Calculated properties

PbSnSSe in Pm, monoclinic, -2% equibiaxial strain in (001) by B3PW91 => calculated band gap 1.32 eV
Ge2SSe in P2_1/m, monoclinic, ε_[100] = -1.6%, uniaxial by PW91 => calculated band gap 0.83 eV; vs experimental value: unstrained Ge2SSe (alloy, Pnma): band gap = 1.38 eV (polarised absorption and photoreflectance)
Hf2Ti2CN3 in Cm, monoclinic by revTPSS => calculated band gap 0.00 eV
CdZnSSe in P3m1, trigonal, ε_[0001] = -2.4%, uniaxial by r2SCAN meta-GGA => calculated band gap 1.25 eV; vs experimental value: Cd0.5Zn0.5S0.5Se0.5 (wurtzite, P63mc): band gap = 2.43 eV (film, 300 K, optical transmission)
FeCoSn2 in P6/mmm, hexagonal, +2.4% equibiaxial strain in (0001) by DFT (PBE) => calculated band gap 0.00 eV
SnSi11 in R3, rhombohedral by HSE06 hybrid DFT => calculated band gap 0.86 eV
TiVO4, 2D sheet, in-plane εxx = εyy = -0.8% by LDA (VWN) => calculated band gap 0.00 eV
CuAu-I ordered InGaAs2 in P-4m2 by HSE06+D3(BJ) => calculated band gap 0.39 eV; vs experimental value: Ga0.5In0.5As (alloy, F-43m): band gap = 0.72 eV (polycrystal, 300 K, direct, n = 5e16 to 2.5e18 cm-3, photoconductivity)
WS2 in P63/mmc, +1.2% biaxial strain in the (0001) plane by HSE06 hybrid DFT => calculated band gap 1.36 eV; vs experimental value: unstrained WS2 (2H, P63/mmc): band gap = 1.35 eV (bulk)
TaNb2AsP2 in Cm, monoclinic, ε_[100] = +2%, uniaxial by DFT (PBE) => calculated band gap 0.00 eV
NbReS2Se2 in R3m, rhombohedral, +1% equibiaxial strain in (0001) by DFT (PBE) => calculated band gap 0.00 eV
h-BN, +1% equibiaxial strain in (0001) by HSE06@PBE => calculated band gap 4.69 eV; vs experimental value: unstrained BN (hexagonal, P63/mmc): band gap = 5.95 eV
Mg5Zn2Se7 in Immm, orthorhombic by HSE06 hybrid DFT => calculated band gap 1.03 eV
Sr2ZrTiO6 in P4/mmm, at 2 GPa by HSE03 => calculated band gap 3.13 eV
cubic perovskite KGeI3 by B3LYP => calculated band gap 1.27 eV
ScAlAs2 in P3m1, trigonal by HSE06 hybrid DFT => calculated band gap 2.27 eV
Mg2SnSiN4 in I-4, tetragonal by GW (G0W0 from PBE) => calculated band gap 3.45 eV
Na2LiF3 in P-3m1, trigonal, -1% equibiaxial strain in (0001) by RPBE => calculated band gap 6.57 eV
CdZn3O4 in Cm, monoclinic by DFT (PBEsol) => calculated band gap 0.27 eV; vs experimental value: CdZn3O4 (alloy, P63mc): band gap = 2.46 eV (film, near-band-edge luminescence)
HfZrGeSiO8 in I-4, tetragonal by HSE06 hybrid DFT => calculated band gap 6.16 eV
MgHgSe2 in P3m1, -2.25% uniaxial strain along [1-100], other dimensions held by HSE06@PBE => calculated band gap 1.13 eV
PbMg5S3Se3 in Cm, monoclinic, under an applied pressure of 4 GPa by DFT-LDA => calculated band gap 1.61 eV
LiCuS in P63/mmc, +2% biaxial strain in the (0001) plane by DFT (PBE) => calculated band gap 0.65 eV; vs experimental value: LiCuS (phase not stated): optical gap = 2.0 eV (assuming indirect transition, sputtered film, optical transmission and reflection)
BaSrHfTiO6 in F-43m, cubic, (001) in-plane biaxial strain of -2.25%, no out-of-plane cell relaxation by GW (G0W0 from PBE) => calculated band gap 4.17 eV